First-principles data

compound  space group  theory  Debye characteristic temperature [K]  expt.
BaMn2Sb2  I4/mmm  PBE0  204  Debye temperature 202 K (tetragonal ThCr2Si2-type, calorimetric, heat capacity)
rock-salt RbI  Fm-3m  B3LYP  107  Debye temperature 106 K (NaCl type, calorimetric)
β-GaS  P63/mmc  r²SCAN0  252  Debye temperature 215 K (hexagonal)
hexagonal Sc3In  -  r²SCANh  362  Debye temperature 343 K (from elastic constants, sound velocity)
spinel FeCr2S4  Fd-3m  HSEsol  415  Debye temperature 250 K (cubic spinel, Moessbauer Debye temperature, Moessbauer spectroscopy)
scheelite-type SrMoO4  -  HSE06+D3  382  Debye temperature 373 K (calorimetric, relaxation calorimetry)
trirutile NiTa2O6  -  DFT-HSE06  504  -
KLuW2O8  C2/c  HSEsol  281  Debye temperature 303 K (calorimetric, T^3 term of the low-temperature heat capacity)
CaF2-type CoSi2  -  r²SCANh  570  Debye temperature 520 K (calorimetric, low-temperature specific heat)
V4O7  P-1  r²SCAN0  726  Debye temperature 729 K
NaCl  -  r²SCANh  328  Debye temperature 281 K (rock salt)
tetragonal TlSe  I4/mcm  PBE0  131  Debye temperature 180 K (tetragonal)